Calculated properties

According to PBE, CoAl in C2/m has a net spin moment of 0.15 μB/atom.
According to PBE, a Ga3As2Sb(010) slab in Imm2 (18.6 Å slab) has an electron affinity of 3.97 eV.
According to PBEsol, S substituting for P in Y2PCl3 in P4/mmm (1 in 4) has a N(E) within ~0.4 eV of EF of 0.140 states/eV per atom.
At the PBEsol level, Ag2NiSn in P4/nmm shows a cell volume per atom of 16.1 A^3/atom.
According to PBE, a pyrite IrTe2(001) slab (9.8 Å slab) has a N(E) within ~0.2 eV of EF of 0.535 states/eV per atom.
According to PBE, InGaPAs in Pmn21 has a cell volume per atom of 25.0 A^3/atom.
According to PBE, TaVO5 in P21/m has a formation energy per atom of -2.54 eV per atom.
According to LDA, a beta-SiC(110) slab (12.4 Å film with H-terminated surfaces) has an ionisation energy of 5.23 eV.
At the PBE level, Pb2Cd2Sn2TeSe5 in Cm (remark: doubtful: it includes the strain energy of another functional's geometry) shows an energy relative to the composition-weighted average of PbCdSnTe3 and PbCdSnSe3 in their Cm forms of 2.713 meV per atom.
According to PBE, quaternary Heusler VFeCoSi has a lattice constant a of 5.649 angstrom.
At the r²SCAN level, Pt6Ta2Si in P-6 shows a N(E) within ~0.4 eV of EF of 0.518 states/eV per atom.
According to PBE, N substituting for O (site 1 of 4) in SrPbGeO4 in P212121 (1 in 16) has a total magnetic moment per cell of 1 μB.
According to PBE, K2PtCl6-type Rb2HfCl6 has a lattice constant a of 10.41 angstrom, a density ρ of 3.306 g/cm³, an average nearest-neighbor distance ⟨dNN⟩ of 2.732 angstrom and a nearest-neighbor distance averaged over Cl atoms of 2.460 angstrom.
According to PBE, a HfZrAs4(100) slab in Pmn21 (5.5 Å slab) has a N(E) within ~0.2 eV of EF of 0.435 states/eV per atom.
According to r²SCAN, HfTiO4 in P2/c (remark: doubtful: it includes the strain energy of another functional's geometry) has a formation energy per atom of -3.61 eV per atom. As measured, HfTiO4 (orthorhombic alpha-PbO2 type, disordered, Pbcn) has a formation enthalpy of -2034 kJ/mol (powder, 298 K, oxide-melt solution calorimetry with tabulated oxide enthalpies).
According to LDA, ReW2MoTe8 in Pm has a N(E) within ~0.4 eV of EF of 0.402 states/eV per atom.